Calculated properties

AlB2-type BaGa2 / r²SCAN / phonon-limited resistivity at 300 K: 87.5 μΩ cm
VTaNb (P3m1) / r²SCAN / phonon-limited resistivity at 300 K: 41.1 μΩ cm
rock-salt TiN (Fm-3m), -1.2% biaxial strain in the (111) plane / GGA-PBEsol / phonon-limited resistivity at 300 K: 13.1 μΩ cm; vs lab value: unstrained TiN (face-centred cubic, Fm-3m): resistivity = 25 μΩ cm (298 K)
BaLaZn2Ge2 (P-3m1, trigonal) / GGA-PBEsol / phonon-limited resistivity at 300 K: 94.9 μΩ cm
Ru5Ni (P-6m2, hexagonal) / r²SCAN / phonon-limited resistivity at 300 K: 11.2 μΩ cm
Hf3TiC2N2 (Pmm2, orthorhombic) / r²SCAN / phonon-limited resistivity at 300 K: 13.8 μΩ cm
L12 Al3Y (Pm-3m, cubic) / GGA-PBEsol / phonon-limited resistivity at 300 K: 8.1 μΩ cm
ordered Mo0.375W0.625 (Pmm2, orthorhombic), on the lattice of Nb3W5 / GGA-PBEsol / phonon-limited resistivity at 300 K: 18.6 μΩ cm
Nb2W3C2N3 (P-6m2, hexagonal) / r²SCAN / phonon-limited resistivity at 300 K: 60.3 μΩ cm
CaLa2Al2 (Cmmm, orthorhombic) / GGA-PBEsol / phonon-limited resistivity at 300 K: 96.6 μΩ cm
TaMoW2 (P2/m) / r²SCAN / phonon-limited resistivity at 300 K: 4.5 μΩ cm
full-Heusler LuPd2Sn / GGA-PBEsol / phonon-limited resistivity at 300 K: 42.5 μΩ cm; vs lab value: resistivity = 64.4 μΩ cm (polycrystal, 300 K, ac van der Pauw four-probe)